cubic cesium hexafluoroaluminate (+0.5% uniaxial deformation along [110]) was studied in PBEsol (remark: without LO-TO splitting), where its highest optical phonon frequency at Γ equals 548 cm^-1.

hexagonal BaHfSi3O9 [P-6c2, hexagonal] was studied in BLYP, where its atomic volume equals 14.9 Å³ per atom. In the lab, it shows a volume of 14.20 Å³/atom (diffraction).

Tl2In2IClBr2 [P4mm] (-1.2% uniaxial strain along [110]) was studied in PBE, where its E_strain equals 0.357 meV atom⁻¹ and its applied uniaxial stress (σ > 0 for tension) equals -0.266 GPa.

trigonal BaCd2P2 [P-3m1, trigonal] (biaxial ε_∥ = +1.6%, (0001) plane) was studied in PBE, where its orientationally averaged effective hole mass (harmonic average) equals 0.181 m_e, its E_strain equals 4.227 meV atom⁻¹ and its average in-plane normal stress (+ tensile, − compressive) equals 1.605 GPa.